[r²SCAN] calcium ferrite-type CaAl2O4 (space group Pnma), at 4 GPa: lattice constant a = 8.852 Å, lattice constant b = 2.851 Å, lattice constant c = 10.26 Å, density = 4.053 g/cm³, mean distance to the nearest neighbour = 1.962 Å, shortest distance from O to its first shell of neighbours = 1.881 Å [experiment: CaAl2O4 (Pnma): a = 8.92, b = 2.871, c = 10.316 Å (powder, X-ray diffraction, on the paper's own axes); CaAl2O4 (orthorhombic) at ambient pressure: density = 2.98 g/cm³ (single crystal)]